First-principles data

| Crystal | Symmetry | Case | Theory | Remark | Result | experimental value |
|---|---|---|---|---|---|---|
| Fe2Ga | No. 164 | - | DFT-LDA | - | magnetic moment per atom 1.35 μB per atom | - |
| Sc2Co3In | No. 194 | - | WC | - | N(E) within ~0.4 eV of EF 1.130 states/eV per atom; spin polarization near EF -44.32 %; largest single-site spin moment (m_max) 1.159 μB | - |
| C12H28NiP2Se4 | No. 14 | at 4.5 GPa | HSE06 hybrid DFT | - | electron effective mass m* 2.04 m_0 | - |
| Al3P2Sb | No. 71 | - | PBEsol+D3 | doubtful: it includes the strain energy of another functional's geometry | E_form -0.23 eV atom⁻¹ | - |
| CaTaNO2 | No. 140 | - | GAM | - | volume per atom 12.5 Å^3/atom | - |
| Cu4Zn5 | I4/mmm | -1% biaxial strain in the (001) plane | DFT (PBEsol) | - | volume per atom 12.5 Å^3/atom | - |
| GaAl4N2As3 | No. 119 | - | DFT (PBEsol) | - | E_form -0.49 eV atom⁻¹ | - |
| Hf4Mn2Fe3Co3 | No. 166 | - | MACE-MPA-0 (machine-learned potential) | - | Hill-averaged shear modulus GH 66.94 GPa; polycrystalline Young's modulus (Hill) 177.5 GPa; configurational energy (P-1 ordering taken as zero) -12.63 meV atom⁻¹; Voigt-Reuss-Hill Poisson ratio ν_VRH 0.326; polycrystalline longitudinal sound velocity 4.763 km s⁻¹; polycrystalline transverse sound velocity 2.422 km s⁻¹ | - |
| Sr2NiPdTe4 | C2/m | - | DFT (PBEsol) | - | E_form -0.80 eV atom⁻¹ | - |
| TaPtGe | No. 62 | - | r2SCAN meta-GGA | - | θD^el 198.1 K | - |
| LaScO2Se | No. 63 | - | DFT (PBEsol) | - | harmonic mean of the directional hole effective masses 0.517 m_0 | - |
| NpAu2Sn2 | No. 139 | - | r2SCAN meta-GGA | not the ground state | magnetic moment per atom 0.83 μB per atom | - |
| MoNiAg2Al6 | No. 38 | - | r2SCAN meta-GGA | - | N(E) within ~0.2 eV of EF 0.287 states/eV per atom | - |
| CS2 | P42/mnm | at 2 GPa | DFT-LDA | - | volume per atom 19.7 Å^3/atom | - |
| ordered PbSe0.5Te0.5 | - | isolated sheet, on the lattice of Sn2SeTe | HSE06 hybrid DFT | - | spectral absorptance of the suspended film at a wavelength of 589 nm 22.37 %; spectral absorptance of the suspended film at a wavelength of 193 nm 6.872 % | - |
| SrO | P63/mmc | - | TASK | - | reflectance at 589 nm 7.998 %; refractive index at a wavelength of 589 nm 1.789; 589 nm extinction coefficient 0.000; refractive index at a wavelength of 193 nm 2.157; 193 nm extinction coefficient 0.190 | SrO (Fm-3m): refractive index 1.871 (at 589 nm) |
| PbO | No. 225 | - | DFT-LDA | - | B0 110 GPa | PbO (massicot, Pbcm): bulk modulus 23 GPa (isothermal) |
| MnFe3N4 | No. 38 | - | DFT (PBEsol) | - | theoretical band gap 0.00 eV | - |
| NaAlSe2 | No. 122 | -1.6% uniaxial strain along [110] | DFT (PBEsol) | - | electron effective mass m* 0.21 m_0 | - |
| Ni3Pt4Cu | P4/mmm | - | EAM (force field) | - | B0 210 GPa | - |
| HgTlAsSe | No. 160 | - | PET-OMAD-S (machine-learned potential) | - | lowest optical-branch frequency at the BZ center (negative for an imaginary mode) 24.81 cm-1 | - |
| Sc2GaSb | Cmcm | -3.6% uniaxial strain along [001], other dimensions held | HSE06 hybrid DFT | - | theoretical band gap 0.00 eV | - |
| MnC2N2S2 | No. 12 | spins up-up-down | B3PW91 | - | largest single-site spin moment (m_max) 4.456 μB; energy relative to the ferromagnetically initialized state -33.39 meV per Mn atom | MnC2N2S2 (C2/m): ordered moment 4.02 μB (for Mn, at 1.5 K, by neutron diffraction, on a powder) |
| HfMoTa2Si4 | No. 47 | - | HSE06 hybrid DFT | - | E_form -0.25 eV atom⁻¹ | - |